DFT results

When GeSi2O6 (space group C2) (+4.5% shear strain between [010] and [100]) is calculated with GGA-PBEsol, the avg. NN distance r_NN is 1.638 Å, the minimum first-shell distance around O is 1.620 Å and the maximum first-shell O–neighbour separation r_max is 1.746 Å.
When wurtzite Si0.5Ge0.5 (+2.4% uniaxial strain along [11-20]) is calculated with Tersoff (force field), the lowest zone-center optical phonon frequency (negative if imaginary) is 122.9 1/cm.
We ran HSE06@PBE on Zr3HfO8 (space group Amm2) and found that its calculated E_g^dir is 6.271 eV.
We ran PBE+D3(BJ) on Pt4SSe3Te4 (space group P3m1) (-1% uniaxial strain along [0001]) and found that its N(E) within ~0.4 eV of E_F is 0.344 states/eV per atom.
We ran PET-OMat-S (machine-learned potential) on Cu2IrGa (space group Fm-3m) and found that its lowest zone-center optical phonon frequency (negative if imaginary) is 119.2 1/cm.
We ran GGA-PBE on ZrMoCN (space group P3m1) and found that its lowest zone-center optical phonon frequency (negative if imaginary) is 134.5 1/cm.
We ran PET-MAD-S 1.6+D3(BJ) (machine-learned potential) on 2H-WSe2 and found that its G_VRH is 24.11 GPa, its modulus of elasticity (Hill average) is 60.50 GPa, its elastic stiffness c11 is 186.3 GPa, its elastic stiffness c12 is 39.20 GPa, its elastic stiffness c13 is 4.34 GPa and its elastic stiffness c33 is 32.31 GPa. Experimentally, WSe2 (2H, P63/mmc) has a C33 of 52.1 GPa (few layers, 300 K, Raman spectroscopy with linear chain analysis). Experimentally, WSe2 (P63/mmc) has a Young's modulus of 258.6 GPa (monolayer).
We ran r²SCAN on TaIrO4 (space group Cmmm) and found that its N(E) within ~0.2 eV of E_F is 0.189 states/eV per atom.
When a 2D form of HfSnS2Se2 (+2% uniaxial strain in its plane, at right angles to a shortest lattice vector) is calculated with r²SCAN, the resulting in-plane strain in the transverse direction is -0.411 %.
We ran MACE-MPA-0+D3(BJ) (machine-learned potential) on YAlO3 (space group R32) (-1% uniaxial strain along [0001]) and found that its E(ε) − E(0) is 0.617 meV atom⁻¹ and its uniaxial normal stress (compression negative) is -1.703 GPa.
When NbVO4 (space group P2/m) is calculated with PBEsol+U (remark: not the ground state), the magnetic moment is 0.00 μ_B/atom.
When Ga2AlAsSb2 (space group Imm2) is calculated with optB88-vdW, the atomic volume is 28.2 Å^3/atom.